DFT-PBEsol gives VW3O8 [Immm] (under uniaxial strain of -2.4% in the [001] direction) a theoretical energy band gap of 0.0 eV.
DFT-HSE06 predicts that BaSrSnO4 [Cmc21] has a theoretical energy band gap of 4.4 eV.
OFR2 gives YSc3Sb3Te [Amm2] a theoretical energy band gap of 0.0 eV.
DFT-HSE06 predicts that CoSe2 [C2/m] (under 3 GPa) has a theoretical energy band gap of 0.0 eV. Experiment gives CoSe2 (pyrite, Pa-3) at ambient pressure a band gap of 0 eV (a metal, no gap).
DFT-HSE06 predicts that BaSb3 [P21/c] (-1.2% biaxial strain in the (001) plane) has a theoretical energy band gap of 0.9 eV.
DFT-HSE06 predicts that InGa6Sb7 [R3] has a theoretical energy band gap of 0.6 eV.
DFT-r2SCAN predicts that GeSi10C5 [P3m1] (at 16 GPa) has a theoretical energy band gap of 0.0 eV.
DFT-HSE06 predicts that YRu [Pm-3m] (-0.75% uniaxial strain along [111]) has a theoretical energy band gap of 0.0 eV.
DFT (LDA) gives MgIrAgIn [P-42m] a theoretical energy band gap of 0.0 eV.
DFT-HSE06 predicts that In2AsSb [Pmc21] has a theoretical energy band gap of 0.2 eV. Experiment gives InAs0.50Sb0.50 (alloy, zinc blende, F-43m) a band gap of 0.11 eV (film, 5 K, magneto-infrared transmission).
LC-ωPBE gives CsSbN2 [Fd-3m] (under 2 GPa) a theoretical energy band gap of 7.4 eV.
DFT (LDA) gives rock-salt ZnO [Fm-3m] a theoretical energy band gap of 0.8 eV. Measurements on ZnO (P63mc) find a band gap of 3.37 eV (powder, 10 K, photoluminescence).
r2SCAN+rVV10 gives Hf2FePtSb2 [I-42d] a theoretical energy band gap of 1.3 eV.
DFT-r2SCAN gives D019 Fe3Ga ((0001) in-plane biaxial strain of -1.5%) a theoretical energy band gap of 0.0 eV.
DFT-r2SCAN gives La4Cu4As3P [Imm2] (under 3 GPa) a theoretical energy band gap of 0.0 eV.
DFT-HSE06 gives Na3MnCl5 [I4/mcm] a theoretical energy band gap of 4.8 eV.